We ran HSE06 hybrid DFT on RbLiZnO2 [C2/m] and found that its cell volume per atom is 13.8 A^3/atom. We ran PET-OMat-S (machine-learned potential) on CoNi4Al5 [C2/m] and found that its cell volume per atom is 12.0 A^3/atom. We ran rVV10 on Se6 V1 Zr2 [R-3, #148] and found that its cell volume per atom is 24.2 A^3/atom. We ran MACE-MPA-0 (machine-learned potential) on ordered HgSe0.5Te0.5 [Fdd2, #43] and found that its cell volume per atom is 34.0 A^3/atom. We ran PET-OMat-S (machine-learned potential) on Fe1 Ni4 Pt1 [P2/m, #10] and found that its cell volume per atom is 11.8 A^3/atom. When Ge2 La2 N1 Sc2 [I4/mmm, #139] is calculated with DFT (PBEsol), the cell volume per atom is 21.4 A^3/atom. We ran r2SCAN meta-GGA on Cd1 Hg2 Se2 Te3 Zn2 [Cm, #8] and found that its cell volume per atom is 30.1 A^3/atom. We ran PET-OMAD-S (machine-learned potential) on Cd3Hg3S2Se4 [P1] and found that its cell volume per atom is 27.2 A^3/atom. When Al1 Bi1 Te3 [P21/m, #11] is calculated with PET-OMat-S (machine-learned potential), the cell volume per atom is 39.4 A^3/atom. When K2VBr6 [C2/m] is calculated with vdW-DF2, the cell volume per atom is 32.2 A^3/atom. We ran r2SCAN meta-GGA on Cu1 In1 O3 [R3m, #160] and found that its cell volume per atom is 11.3 A^3/atom. We ran MACE-MPA-0 (machine-learned potential) on Al12 Nb3 Ti1 [Im-3m, #229] and found that its cell volume per atom is 15.8 A^3/atom. When Ag1 Al1 B1 Na1 S4 [C2, #5] is calculated with DFT (PBEsol), the cell volume per atom is 18.9 A^3/atom. When Al4 Ga2 In1 N10 Sc3 [C2, #5] is calculated with PET-MAD-S 1.6 (machine-learned potential), the cell volume per atom is 12.2 A^3/atom. When Ag1 Au1 Ba2 O4 [P4/mmm, #123] is calculated with DFT (PBEsol), the cell volume per atom is 18.1 A^3/atom. We ran r2SCAN+D3(BJ) on As1 Cu1 O2 [P-1, #2] and found that its cell volume per atom is 13.7 A^3/atom. When Ba2 Se3 [P-1, #2] is calculated with HSE06 hybrid DFT, the cell volume per atom is 34.1 A^3/atom. We ran PET-OMat-S (machine-learned potential) on Mn1 S2 Sc1 [P4/mmm, #123] and found that its cell volume per atom is 17.4 A^3/atom. When Nb1 S10 W4 [Cm, #8] is calculated with rVV10, the cell volume per atom is 18.7 A^3/atom. When Cu5 Ni6 Pt3 [Cm, #8] is calculated with EAM (force field), the cell volume per atom is 11.8 A^3/atom. When Br2 Nb1 Se2 [C2/m, #12] is calculated with r2SCAN+D3(BJ)-ATM, the cell volume per atom is 26.0 A^3/atom. In experiments on it, the volume is 25.58 Å³/atom (293 K, diffraction). When TaSe2H [Cm] is calculated with PET-MAD-S 1.6+D3(BJ) (machine-learned potential), the cell volume per atom is 16.8 A^3/atom. When Ba1 Cu2 Ge1 [C2/m, #12] is calculated with DFT (PBEsol), the cell volume per atom is 21.4 A^3/atom. We ran MACE-MPA-0 (machine-learned potential) on γ′-NbCo3 and found that its cell volume per atom is 12.2 A^3/atom. We ran DFT (PBEsol) on Y4Cu3AgSe8 [P3m1] and found that its cell volume per atom is 23.0 A^3/atom. When Ge1 Nb2 Ni2 Si1 [Pmc21, #26] is calculated with DFT (PBEsol), the cell volume per atom is 13.6 A^3/atom. When Sc2 Si1 Zn3 [Fmmm, #69] is calculated with DFT (PBEsol), the cell volume per atom is 16.3 A^3/atom. We ran DFT (PBEsol) on Al2 Co3 Cu2 [R3m, #160] and found that its cell volume per atom is 11.9 A^3/atom. When Hf2 S5 Se1 Zr1 [Cm, #8] is calculated with r2SCAN+D3(BJ), the cell volume per atom is 22.9 A^3/atom. When Ag2 Ca1 Mg4 [P42/mnm, #136] is calculated with r2SCAN meta-GGA, the cell volume per atom is 22.7 A^3/atom. We ran r2SCAN+SOC on Ba2 Bi2 Sn1 [Immm, #71] and found that its cell volume per atom is 38.5 A^3/atom. We ran DFT (PBEsol) on Cu4 P2 Y1 [P42/mnm, #136] and found that its cell volume per atom is 13.7 A^3/atom.